[DFT (LDA)] monoclinic TlGaSe2 (C2/c): calculated band gap = 0.9 eV [lab value: band gap = 1.93 eV (indirect)]
[r2SCAN+D3] RbFeMo2O8 (#164) (remark: D3 may have made this false): m_spin(Fe) = 3.95 Bohr magnetons [lab value: RbFeMo2O8 (P-3): ordered moment = 3.9 μB (for Fe)]
[PBE0] orthoferrite SmFeO3 (remark: 4f levels left out): calculated band gap = 4.4 eV [lab value: optical gap = 2.06 eV]
[revPBE] Sm4GaSbS9 (#41) (remark: 4f levels left out): calculated band gap = 2.2 eV [lab value: optical gap = 2.23 eV (orthorhombic)]
[BEEF-vdW] filled skutterudite CeFe4P12: m_spin(Ce) = 0.00 Bohr magnetons
[B3LYP] beta-PbF2 (remark: without LO-TO splitting): ω_max(Γ) = 239 cm⁻¹ [lab value: highest zone-centre phonon = 257 cm⁻¹ (300 K, Raman scattering)]
[DFT-HSE06] Sr(NO3)2 (Pa-3): effective isotropic shear modulus μ = 11.1 GPa, polycrystalline elastic modulus E = 29.8 GPa, ν (polycrystalline) = 0.341, stiffness matrix element C11 = 40.7 GPa, stiffness matrix element C12 = 26.3 GPa, stiffness matrix element C13 = 26.3 GPa [lab value: shear modulus = 11.5 GPa (293 K, Hill average of single-crystal elastic constants), Young's modulus = 36 GPa (298 K, Hill average of single-crystal elastic constants), Poisson's ratio = 0.302 (298 K, Hill average of single-crystal elastic constants), C11 = 42.55 GPa (293 K, ultrasonic), C12 = 29.21 GPa (293 K, ultrasonic)]
[DFT-r2SCAN] (NH4)6Sb4(SO4)3F12 (#143), r2SCAN+rVV10 optimized structure (remark: of the electrons alone, at long wavelengths): index of refraction (n) = 1.60, linear birefringence = 0.00757
[rev-vdW-DF2] cubanite (CuFe2S3) (Pnma): ΔH_f = -0.4 eV atom⁻¹
[BLYP] ZnAl2O4 spinel: a-axis lattice constant = 8.230 Å [lab value: a = 8.086 Å (spinel, X-ray diffraction)]
[DFT (LDA)] Bi2O2Se (I4/mmm): calculated minimum direct band gap = 1.53 eV
[DFT-PBE] ferrite (Fe): m_spin(Fe) = 2.22 Bohr magnetons [lab value: ordered moment = 2.22 μB (bcc, for Fe, polarised neutron diffraction)]